KBa3SrSiS4 (I-4) by r²SCAN → average volume per atom 33 Å³/atom
gadolinium bismuth indium sulfide (GdBi7In8S24) (Cm) by HSEsol → average volume per atom 25 Å³/atom
silicon diselenide (I-42d) by r²SCAN → average volume per atom 26 Å³/atom; vs observed: SiSe2 (Ibam): volume = 28.28 Å³/atom (diffraction)
manganese rhodium telluride (Mn4Rh3Te4) (R3m) by r²SCAN → average volume per atom 20 Å³/atom
LiCuZnSiS4 (I-4) by HSE06 → average volume per atom 19 Å³/atom
lithium titanium boride (Li3Ti6B14) (R-3m) by r²SCAN → average volume per atom 10 Å³/atom
Cs3Ta2As4O12I (R-3) by r²SCAN → average volume per atom 21 Å³/atom
TiTa2N4 (C2/m) by r²SCAN → average volume per atom 11 Å³/atom
strontium telluride (Sr4Te3) (R-3m) by r²SCAN → average volume per atom 42 Å³/atom
radium germanide (RaGe) (P2_12_12_1) by r²SCAN → average volume per atom 36 Å³/atom
Zr2Ni2Sn intermetallic (P4/mbm) by r²SCAN → average volume per atom 17 Å³/atom; vs observed: volume = 17.05 Å³/atom (diffraction)
gold titanium nitride (AuTi3N2) (P6_3/mmc) by r²SCAN → average volume per atom 12 Å³/atom
Ca7Ta16PoO48 (I-42m) by r2SCANh → average volume per atom 13 Å³/atom
Zr3O3N2 (Cmcm) by r2SCANh → average volume per atom 14 Å³/atom
NiAl2S4 (P-3m1) by r2SCAN+rVV10 → average volume per atom 19 Å³/atom
Ba11SrLu23AgO48 (P1) by r²SCAN → average volume per atom 15 Å³/atom
CsHf8Nb8Si16Sb9Te7 (Cm) by r2SCAN+rVV10 → average volume per atom 23 Å³/atom
MnSb2SiO6 (P-1) by r2SCAN+U → average volume per atom 16 Å³/atom
La6IrGa2 intermetallic (P-62m) by r²SCAN → average volume per atom 29 Å³/atom
CaBiOBr2F (P4/nmm) by r²SCAN → average volume per atom 21 Å³/atom
Sr16AcBi7Sc7PaO48 (P-1) by HSE06 → average volume per atom 14 Å³/atom
Ti2MoCo6Ni3 (R3m) by r²SCAN → average volume per atom 11 Å³/atom
Cr9Si2O15(CH3)2(BO3) (P-3) by r2SCAN+U+rVV10 → average volume per atom 10 Å³/atom
potassium molybdenum antimonide (KMo14Sb4) (P4/mmm) by r²SCAN → average volume per atom 20 Å³/atom
La2NF (R-3m) by r²SCAN → average volume per atom 18 Å³/atom
magnesium platinum vanadium oxide (Mg5PtV12O36) (P-1) by r²SCAN → average volume per atom 11 Å³/atom
radium bismuth oxide (Ra2Bi2O7) (Imma) by r2SCAN+rVV10 → average volume per atom 17 Å³/atom
aluminum dichloride (Pnna) by r2SCAN+rVV10 → average volume per atom 27 Å³/atom
NiGe(OH)6 (P-1) by r2SCAN+U → average volume per atom 7 Å³/atom
Ga14RuSiN16 (Cm) by r²SCAN → average volume per atom 11 Å³/atom
Zr30BeIn4CBi18 (P31m) by LDA → average volume per atom 21 Å³/atom
titanium gold boride (Ti3Au2B4) (P-3m1) by r²SCAN → average volume per atom 12 Å³/atom